First-principles data

Task: estimate the HSEsol result for Ta₁₆Ca₇PoO₄₈ [Fmm2].
Answer: calculated SOC-corrected band gap 1.94 eV, density 7.48 g/cm^3 and decomposition energy (negative if stable) 95 meV atom⁻¹

Task: estimate the DFT (r2SCAN) result for Zn₄Pd₄NiSr [P4/m].
Answer: density 8.92 g/cm^3, decomposition energy (negative if stable) 197 meV atom⁻¹, E_coh 3.25 eV/atom and N(E_F) 0.29 per eV per atom

Task: estimate the r2SCAN+rVV10 result for Zn₂Pt₂LaBa₂CsC₁₂ [P3̄m1].
Answer: formation enthalpy -0.34 eV/atom

Q: What does DFT (r2SCAN) give for the (001) surface of CsPt2Ge2 [Imma]?
A: The vacuum work function is 1.16 eV.

Q: What does DFT (r2SCAN) give for the (001) face of TiCu₂K₂S₄ [P4₂/mcm] (remark: may be polar)?
A: The specific surface energy is 0.95 J/m2.

Q: What does hybrid DFT (HSE06) give for cubic BAs [F-43m]?
A: The V/N is 13.6 Å3/atom.
When it is measured, the volume is 13.63 Å³/atom (diffraction).

Task: estimate the DFT (r2SCAN) result for Ni7Ge [Fm-3m].
Answer: magnetic moment 0.47 μ_B/atom

Task: estimate the DFT (r2SCAN) result for Na3BiO3 [I-43m].
Answer: magnetic moment 0.00 μ_B/atom

Task: estimate the DFT (r2SCAN) result for the (110) face of Ag₆Ba₁₂Na [Im3̄].
Answer: vacuum work function 2.48 eV

Q: What does DFT (r2SCAN) give for YLa₃Si₄O₁₃ [P1̄]?
A: The K_0 is 128 GPa.

Q: What does r2SCAN+D4 give for the (101̄1) face of Ge₃TeSe₂ [P3m1]?
A: The specific surface energy is 0.43 J/m2.

Q: What does HSEsol give for Ra2ZnTeO6 [Fm-3m]?
A: The calculated band gap E_g is 2.55 eV.

Task: estimate the DD-RSH-CAM with spin-orbit coupling result for N-Nb2O5 [C2/m].
Answer: calculated DD-RSH-CAM minimum direct gap minus fundamental gap 0.49 eV

Q: What does r2SCAN+rVV10 give for Au₂BaSb₂ [P2₁/m]?
A: The density is 9.80 g/cm^3, the decomposition energy (negative if stable) is -15 meV atom⁻¹, the E_coh is 3.76 eV/atom and the N(E_F) is 0.37 per eV per atom.

Q: What does r2SCAN+rVV10 give for AlGaZnTeSe₃ [P1]?
A: The K_0 is 44 GPa.

Q: What does DFT (r2SCAN) give for Li2TcO3F3 [P31m]?
A: The formation enthalpy is -2.30 eV/atom.

Q: What does DFT (r2SCAN) give for Sn₁₂Cu₄Ni₈Zr₇Sc₅ [Cm]?
A: The formation enthalpy is -0.68 eV/atom.

Task: estimate the DFT (r2SCAN) result for Ca2Ni7 [R-3m].
Answer: K_0 122 GPa

Task: estimate the DFT (r2SCAN) result for the (100) surface of CsRuIr3As4 [Pma2].
Answer: specific surface energy 0.18 J/m2

Q: What does DFT (r2SCAN) give for TiNiZn2 [F-43m]?
A: The V/N is 13.1 Å3/atom.

Q: What does DFT (r2SCAN) give for LiMgZnBeScSe5 [Pm]?
A: The magnetic moment is 0.00 μ_B/atom.

Task: estimate the DFT (r2SCAN) result for Hf8Zr13Nb6N27 [Fm-3m].
Answer: formation enthalpy -1.75 eV/atom

Task: estimate the r2SCAN+U result for nickel fluosilicate [R3̄].
Answer: calculated lowest direct bandgap 5.24 eV

Q: What does r2SCAN+U+rVV10 give for VO2F [P21/c] (no spin)?
A: The formation enthalpy is -2.44 eV/atom.